formula	space group	case	method	remark	result	measured
Ti5NbC3N3	P3m1	-	DFT-PBEsol	-	atomic volume 9.8 A^3/atom	-
YClBr2	C2/m	under biaxial strain of +2.25% in the (001) plane, other dimensions fixed	PET-MAD-S 1.6+D3(BJ) (machine-learned potential)	-	lowest optical phonon frequency at Γ (imaginary shown as negative) 39.59 cm⁻¹	-
LiAgGa2S4	I-4	-	r²SCAN+D3(BJ)-ATM	-	ε(0) 8.0	-
PbO2	C2/m	uniaxial strain ε = +1% along [010]	DFT-HSE06	-	theoretical bandgap 0.82 eV	unstrained PbO2 (β, P42/mnm): optical gap 1.7 eV
Fe8SbAs2P	Imm2	-	SevenNet-l3i5 (machine-learned potential)	-	ΔE_f -0.16 eV/atom	-
CrGeSTe	R-3m	-	BLYP	-	average DOS within approximately ±0.2 eV of the Fermi level 0.320 states/eV per atom; spin polarization P close to the Fermi level 99.37 %; largest atomic spin magnetic moment 3.688 μ_B	-
Hf2PtS6	P-3m1	uniaxial strain ε = +2% along [11-20]	r²SCAN+D3(BJ)	without LO-TO splitting	ω_max(Γ) 337 cm⁻¹	-
ThSe2Cl2	C2/m	(001) in-plane biaxial strain of -3%	rVV10	-	theoretical direct band gap 0.940 eV	-
Mg2Zn4Se3S2Te	P1	-	PET-MAD-S 1.6 (machine-learned potential)	-	shear modulus (VRH average) 23.51 GPa; Hill-averaged Young's modulus 61.97 GPa; highest Gamma-point phonon wavenumber of the calculated cell 344.5 cm⁻¹; formation energy referenced to the P3 phases of Mg2Zn4S5Te and Mg2Zn4Se5Te 6.461 meV/atom; Poisson's ratio from the Hill-averaged bulk and shear moduli 0.318; v_L (polycrystal) 4.517 km s⁻¹	-
BaYB2O6	R-3	-	DFT-PBEsol	-	average DOS within approximately ±0.2 eV of the Fermi level 0.851 states/eV per atom; shear modulus (VRH average) 26.84 GPa; Hill-averaged Young's modulus 72.26 GPa; elastic tensor component C11 150.6 GPa; elastic tensor component C12 65.94 GPa; elastic tensor component C13 61.20 GPa	-
MnRhTe	F-43m	-	TM	-	average DOS within approximately ±0.2 eV of the Fermi level 0.405 states/eV per atom; average electron speed at the Fermi level 5.253 10⁵ m/s; spin polarization P close to the Fermi level 86.10 %; largest atomic spin magnetic moment 3.800 μ_B	-
MoBr3	R-3c	-	DFT (LDA)	not the ground state; doubtful: a missing or small moment may come from starting with too little spin, or none	largest atomic spin magnetic moment 0.000 μ_B	-
ordered Mg0.2Zn0.8S0.8Se0.2	R3m	-	HISS	-	theoretical direct band gap 3.427 eV	-
CsHO	Cmc21	(001) in-plane biaxial strain of -1.5%	DFT-r2SCAN	-	atomic volume 18.3 A^3/atom	-
tetragonal YC2	I4/mmm	(001) in-plane biaxial strain of +2%	rSCAN	-	atomic volume 14.4 A^3/atom	unstrained YC2 (I4/mmm): volume 13.95 Å³/atom (diffraction)
Pb2GeTe2F2	P-4m2	-	BLYP	-	ΔE_f -1.17 eV/atom	-
rhombohedral KNbO3	R3m	-	DFT (LDA)	-	atomic volume 12.4 A^3/atom	KNbO3 (P4mm): volume 12.98 Å³/atom (diffraction)
Mg4GeSe5	I4/m	-	DFT-PBEsol	-	lowest optical phonon frequency at Γ (imaginary shown as negative) 74.19 cm⁻¹	-
SrCaO2	P4/mmm	at 6 GPa	DFT-PBEsol	without LO-TO splitting	ω_max(Γ) 403 cm⁻¹	-
Na2MgSnSe4	I-4	under 0.5 GPa	DFT-r2SCAN	-	cell parameter a 6.850 Å; c lattice constant 9.756 Å; D_calc 3.663 g/cm³; mean nearest-neighbour distance 2.627 Å; minimum distance from Sn to its nearest neighbors 2.531 Å; longest Sn bond length in the first coordination shell 2.531 Å	-
Cs2HfCl2I4	C2/m	-	MS0	doubtful	hole effective mass (harmonic mean over directions) 1.593 m₀	-
ordered In0.25Ga0.5Al0.25Sb	P-42m	under biaxial strain of +2% in the (001) plane, other dimensions fixed	DFT-HSE06	-	mean nearest-neighbour distance 2.728 Å; minimum distance from Ga to its nearest neighbors 2.714 Å; longest Ga bond length in the first coordination shell 2.714 Å	-
LiPd2H	Fd-3m	-	optB88-vdW	without LO-TO splitting	ω_max(Γ) 1378 cm⁻¹	-
AgGePSe	R3m	-	DFT-PBEsol	-	average DOS within approximately ±0.2 eV of the Fermi level 0.222 states/eV per atom; average electron speed at the Fermi level 3.761 10⁵ m/s	-